WNi₂ (Immm), (013) facet, spin polarization neglected | r2SCAN | surface formation energy 3.0 J/m²
hexagonal GaTe (P63/mmc) | HSE06 | calculated VBM–CBM gap 0.9 eV; vs lab value: GaTe (P63/mmc): smallest direct gap = 1.45 eV (film, optical transmission)
RbNa3Ag8 (R3m) | r2SCAN | net magnetization 0.0 Bohr magnetons per atom
Zr₂PtAl₃ (R-3m) | r2SCAN | net magnetization 0.0 Bohr magnetons per atom